DFT results

According to HSE06, BaNi₂Cd in R3̄m, rhombohedral (remark: without LO-TO splitting) has a highest zone-center phonon frequency of 204 cm-1. According to r2SCAN, Ba₂Sc₂Ag₂SeS₅ in Cm, monoclinic has a density of 4.807 g/cm³, a mean distance to the nearest neighbour of 2.681 Å, a lattice constant a of 17.16 Å, a lattice constant b of 3.956 Å, a lattice constant c of 8.541 Å and a β of the conventional cell of 102.5 °. According to PET-MAD-S 1.6 (machine-learned potential), Ga₃AlP₂As₂ in Pmm2, orthorhombic has a volume of 21.6 Å³/atom. According to r2SCAN+D3(BJ)-ATM, YSc₂AlN₄ in R3̄m, rhombohedral has a static dielectric constant of 41.8. At the HSE06 level, RuSn in P6₃/mmc, hexagonal shows a lowest optical phonon at the zone centre (negative if imaginary) of 123.6 cm⁻¹. Measurements on ZnS (8-layer polytype, P63mc) at ambient pressure find a volume of 19.71 Å³/atom (diffraction). According to SevenNet-0 (machine-learned potential), ZnS in P6₃mc, hexagonal (P = 5 GPa) has a volume of 19.0 Å³/atom. According to r2SCAN, ZnHgO₂ in C2/c, monoclinic ((001) biaxial strain, ε = -3%) has a lowest optical phonon at the zone centre (negative if imaginary) of 42.95 cm⁻¹. According to PBEsol, Y3Ni2Cu in P4/mmm has a lowest optical phonon at the zone centre (negative if imaginary) of 62.88 cm⁻¹.